alpha-tin [Fd-3m] / optB88-vdW / volume 37.6 Å³ per atom [measured: volume 34.19 Å³/atom (diffraction)]
tetragonal Al1 In1 N3 Sc1 [I4mm] / DFT-PBE (remark: doubtful: it includes the strain energy of another functional's geometry) / formation energy -0.98 eV per atom
trigonal Cr1 Re2 [P-3m1] / LAK / density of states within about 0.2 eV of the Fermi level 0.914 states/eV per atom
CuAu-ordered InGaP2 [P-4m2] / DFT-PBE (remark: doubtful) / static dielectric constant 14.4